Calculated properties

Ag2PdCl6 (P-31m) by HSE06 → calculated least direct gap 1.31 eV
Li2HgSc2Te5 (#160) by HSE06 → calculated least direct gap 1.62 eV
LaPTe (#11) by r2SCAN → calculated least direct gap 0.66 eV
Rb2TeI6 (Fm-3m) by HSE06 → calculated least direct gap 2.09 eV
HgIn2Te4 (I-42m) by HSE06 → calculated least direct gap 1.20 eV; vs experimental value: band gap = 0.9 eV (defect stannite, single crystal, 300 K, direct, E perpendicular to c, electroreflectance)
CaC2 (#139) by HSE06 → calculated least direct gap 3.71 eV
NaLiPb2F6 (#225) by HSE06 → calculated least direct gap 5.15 eV
K2PdCl4 (#12) by HSE06 → calculated least direct gap 3.32 eV; vs experimental value: K2PdCl4 (P4/mmm): optical gap = 1.83 eV (single crystal, 8 K, optical absorption)
NaMnI4 (Cc) by r2SCAN → calculated least direct gap 0.43 eV
NiPtSi2S2 (P21) by HSE06 → calculated least direct gap 1.72 eV
Rb3CuF5 (#71) by r2SCAN → calculated least direct gap 0.56 eV
S8O (#2) by HSE06 → calculated least direct gap 3.01 eV
Li4SrN2 (#141) by HSE06 → calculated least direct gap 2.08 eV
AuSiP (#160) by HSE06 → calculated least direct gap 1.58 eV
ReP2O7 (#148) by HSE06 → calculated least direct gap 3.44 eV
Sr3Mg9As8 (P-3m1) by HSE06 → calculated least direct gap 1.56 eV
AgAuCl4 (#14) by HSE06 → calculated least direct gap 1.78 eV
LaHBr2 (P63/mmc) by HSE06 → calculated least direct gap 4.90 eV
Cu2ZnGa2S5 (#21) by HSE06 → calculated least direct gap 1.97 eV
MnCrF6 (#2) by r2SCAN → calculated least direct gap 0.79 eV
TiBAsO6 (Ima2) by HSE06 → calculated least direct gap 5.41 eV, density 3.30 g/cm³, energy above competing phases 46 meV/atom
Cs2AgIBr2 (Pnma) by HSEsol → calculated least direct gap 3.84 eV, calculated band gap with spin-orbit coupling 3.66 eV, density 4.51 g/cm³, energy above competing phases -6 meV/atom; vs experimental value: band gap = 3.53 eV (powder, UV-vis absorption), optical gap = 3.53 eV (powder, UV-vis spectrum)
Ba3SnO5 (#140) by HSEsol → calculated least direct gap 2.94 eV, calculated band gap with spin-orbit coupling 2.92 eV, density 6.35 g/cm³, energy above competing phases 123 meV/atom
ScTi3N5 (#8) by HSE06 → calculated least direct gap 2.60 eV